First-principles data

## V₂O₅H₃ in #8
r2SCAN+rVV10 results
cell volume per atom: 8.5 Å³ per atom

## AgBiI₄ (silver tetraiodobismuthate) in #74
r2SCAN+rVV10 results
cell volume per atom: 38.0 Å³ per atom

## lead copper fluoride (PbCuF₈) in #12
r2SCAN results
cell volume per atom: 13.5 Å³ per atom

## lutetium bismuth oxide (LuBiO₃) in #161
r2SCAN results
cell volume per atom: 15.2 Å³ per atom

## Ca-Au-Zn compound Ca₂Au₉Zn₈ in #166
r2SCAN results
cell volume per atom: 17.8 Å³ per atom

## cobalt tungsten nitride (CoWN₂) in #194
PBE results
cell volume per atom: 9.7 Å³ per atom

## Cu₂Ba₃Ge₇S₁₈ in #1
HSEsol results
cell volume per atom: 22.5 Å³ per atom

## GaTeBr in #58
r2SCAN+D4 results
cell volume per atom: 31.3 Å³ per atom

## Co5O8 in Imm2
r2SCAN+U results
cell volume per atom: 9.9 Å³ per atom

## Mn-Sn-Bi compound Mn₃SnBi₂ in #194
r2SCAN results
cell volume per atom: 23.1 Å³ per atom

## Ir-Pb compound IrPb₂ in #227
r2SCAN results
cell volume per atom: 27.8 Å³ per atom

## Cs-Ba-Ir compound CsBaIr in #62
PBE results
cell volume per atom: 35.2 Å³ per atom

## NaB₂F₇ in #5
PBE results
cell volume per atom: 14.5 Å³ per atom

## VRb₂Br₄F₂ in #139
r2SCAN+U+rVV10 results
cell volume per atom: 28.1 Å³ per atom

## Rh6Ge2B in P-62m
r2SCAN results
cell volume per atom: 13.0 Å³ per atom

## calcium yttrium aluminum oxide (Ca₂YAlO₅) in #46
r2SCAN results
cell volume per atom: 12.0 Å³ per atom

## CsBiCl6 in R-3m
r2SCAN+rVV10 results
cell volume per atom: 31.0 Å³ per atom

## cesium nickel fluoride (Cs₂NiF₅) in #123
r2SCAN results
cell volume per atom: 20.8 Å³ per atom

## copper titanium selenide (Cu₄TiSe₄) in #215
HSEsol results
cell volume per atom: 19.4 Å³ per atom

## magnesium nickel oxide (Mg₃NiO₄) in #221
r2SCAN+rVV10 results
cell volume per atom: 9.1 Å³ per atom

## neodymium silver arsenide (NdAgAs₂) in #62
r2SCAN results
cell volume per atom: 21.9 Å³ per atom
expt.: NdAgAs2 (Pmmn): volume = 21.34 Å³/atom (diffraction)

## sodium gold telluride (NaAu₃Te₂) in #164
HSE06 results
cell volume per atom: 32.0 Å³ per atom

## BaBeAsH in P4/nmm
r2SCAN results
cell volume per atom: 19.3 Å³ per atom

## yttrium scandium silicide (YScSi₃) in #59
r2SCAN results
cell volume per atom: 19.4 Å³ per atom

## LiBO₂ (lithium metaborate) in #36
r2SCAN+rVV10 results
cell volume per atom: 9.3 Å³ per atom
expt.: LiBO2 (P21/c): volume = 9.26 Å³/atom (diffraction)

## Ta2FePtSn2 in R3m
r2SCAN results
cell volume per atom: 18.8 Å³ per atom

## inverse spinel dicobalt titanate in #74
r2SCAN+U+rVV10 results
cell volume per atom: 10.8 Å³ per atom

## PbSnTa2O8 in Cc, no spin
r2SCAN+rVV10 results
cell volume per atom: 12.9 Å³ per atom

## VCuOF₅ in #75
r2SCAN+U+rVV10 results
cell volume per atom: 13.1 Å³ per atom

## Mn-Cu-Zn compound MnCuZn₂ in #225
r2SCAN results
cell volume per atom: 13.2 Å³ per atom

## LiF (lithium fluoride) in #38
r2SCAN results
cell volume per atom: 9.6 Å³ per atom
expt.: LiF (Fm-3m): volume = 8.17 Å³/atom (diffraction)

## CuS₂ (copper disulphide) in #113
PBE results
cell volume per atom: 23.4 Å³ per atom
expt.: CuS2 (P21): volume = 15.46 Å³/atom (293 K, diffraction)